DFT results

TiMo3 (Fm-3m), at 5 GPa; optB88-vdW; bulk modulus B 242 GPa
CuMnO2 (No. 2), -1% uniaxial strain along [100]; SevenNet-0 (machine-learned potential); E_strain 0.489 meV per atom; uniaxial stress (+ tensile, − compressive) -1.343 GPa
Y8C2BiPb3 (No. 38), -0.8% biaxial strain in the (001) plane; GGA-PBEsol; density of electronic states g(E) within roughly 0.4 eV on either side of the Fermi level 0.470 states/eV per atom; E_strain 1.782 meV per atom; average in-plane normal stress (+ tensile, − compressive) -1.383 GPa
cadmoselite (CdSe); TPSS; electron band mass 0.08 m0 [expt.: electron mass = 0.13 m_e (wurtzite, 300 K)]
Zn4SSe3 (No. 25); MACE-MPA-0 (machine-learned potential); G_VRH 27.80 GPa; E_VRH 72.20 GPa; Poisson's ratio νH in the Hill approximation 0.299; vL (polycrystal) 4.480 km/s; polycrystalline shear wave velocity 2.401 km/s; ΘD (elastic) 281.4 K
Cd5BeS3Te3 (Cm), -1.2% biaxial strain in the (001) plane; SevenNet-l3i5+D3(BJ) (machine-learned potential); E_strain 1.316 meV per atom; average in-plane normal stress (+ tensile, − compressive) -0.639 GPa
IrCo6Ni5 (No. 65), +1.5% uniaxial strain along [001]; HSE; density of electronic states g(E) within roughly 0.4 eV on either side of the Fermi level 0.411 states/eV per atom; degree of spin polarisation around EF -44.55 %; largest local spin magnetic moment μ_spin 2.171 μ_B
YScZnIn (No. 215); PET-MAD-S 1.6 (machine-learned potential); V/N 22.5 Å³ per atom
Fe3Co4Sn (P4/mmm), on the lattice of Fe3Co4Ge; PBEsol+DMFT; largest long-lived d-shell local moment in the paramagnetic state 2.361 μ_B; instantaneous d-shell moment (maximum over sites) 2.612 μ_B
MnPt7 (No. 139), +0.5% uniaxial strain along [110]; GGA-PBEsol; theoretical band-gap energy 0.00 eV
TlNO2 (No. 152); HSE; electron band mass 1.11 m0
BaLaPd2As2 (P-3m1); PET-OMat-S (machine-learned potential); G_VRH 24.99 GPa; E_VRH 67.00 GPa; elastic stiffness c11 123.7 GPa; elastic stiffness c12 78.88 GPa; elastic stiffness c13 40.40 GPa; elastic stiffness c33 88.13 GPa
β-Co, spins parallel; GGA-PBEsol; V/N 10.4 Å³ per atom [expt.: Co (Fm-3m): volume = 11.13 Å³/atom (diffraction)]
ZnPbHg6S8 (Pm), on the lattice of ZnPbHg6Se8; GGA-PBEsol; ⟨dNN⟩ 2.586 Å; average nearest-neighbor distance at the 4-coordinate S site 2.669 Å
HfZr4N4 (I4/m); GGA-PBEsol; ΔEf -1.79 eV per atom
CsRb2RhO4 (I-4m2), -3% uniaxial strain along [001]; GGA-PBEsol; V/N 19.7 Å³ per atom
Ni2AuIn (No. 131); GGA-PBEsol; ΔEf -0.08 eV per atom
Pd3PtNi6 (No. 8), Cm order with 36% unlike pairs; EAM (force field); V/N 12.5 Å³ per atom
Ta2TiSi3C6 (P3m1), +3% biaxial strain in the (11-20) plane, other dimensions held; HSE (remark: doubtful: the average over energy may be far from the value at the Fermi level itself, and can even change the other way); density of electronic states g(E) within roughly 0.4 eV on either side of the Fermi level 0.247 states/eV per atom
CdGeBi2 (No. 122); r²SCAN; ΔEf 0.13 eV per atom
C14Cl8S2 (No. 14); rVV10; V/N 17.0 Å³ per atom
Mo2Al3 (No. 139), -2.4% biaxial strain in the (001) plane; GGA-PBEsol (remark: doubtful); E_strain 11.91 meV per atom
WNb2Cr2N5 (No. 44); HSE; density of electronic states g(E) within roughly 0.2 eV on either side of the Fermi level 0.231 states/eV per atom; degree of spin polarisation around EF -16.44 %; largest local spin magnetic moment μ_spin 2.466 μ_B
Sc4InY2P7 (No. 166), at 4.5 GPa; SG4; density of electronic states g(E) within roughly 0.4 eV on either side of the Fermi level 0.176 states/eV per atom
ScNbO4 (No. 65), +1.6% uniaxial strain along [100], other dimensions held; GW (G0W0 from r2SCAN); theoretical minimum vertical band gap 3.646 eV [expt.: unstrained ScNbO4 (monoclinic wolframite-type, P2/c): band gap = 4.8 eV (powder, UV-vis diffuse reflectance)]
MnFe2Pd2Ni7 (No. 25), +1.5% biaxial strain in the (001) plane; vdW-DF; total magnetic moment per atom 1.20 μB per atom
Ta4Zr (I4/m); EAM (force field); lowest zone-center optical phonon frequency (negative if imaginary) 96.99 cm-1
Cd2PbO4 (Pbam); r²SCAN; bulk modulus B 137 GPa
Ni5Si (No. 189), +2.25% uniaxial strain along [11-20], other dimensions held; r²SCAN; density of electronic states g(E) within roughly 0.2 eV on either side of the Fermi level 1.247 states/eV per atom; E_strain 5.208 meV per atom; uniaxial stress (+ tensile, − compressive) 7.177 GPa
TaV5Rh2 (No. 115), +2% biaxial strain in the (001) plane, other dimensions held; PBEsol+SOC (remark: doubtful: the average over energy may be far from the value at the Fermi level itself, and can even change the other way); density of electronic states g(E) within roughly 0.2 eV on either side of the Fermi level 0.877 states/eV per atom
HfZrPt12In2 (No. 139), +4.5% biaxial strain in the (110) plane, other dimensions held; GGA-PBEsol; density of electronic states g(E) within roughly 0.4 eV on either side of the Fermi level 0.541 states/eV per atom; E_strain 88.95 meV per atom; average in-plane normal stress (+ tensile, − compressive) 17.54 GPa
IrCo3Ru (No. 160); DFT-LDA; total magnetic moment per atom 0.69 μB per atom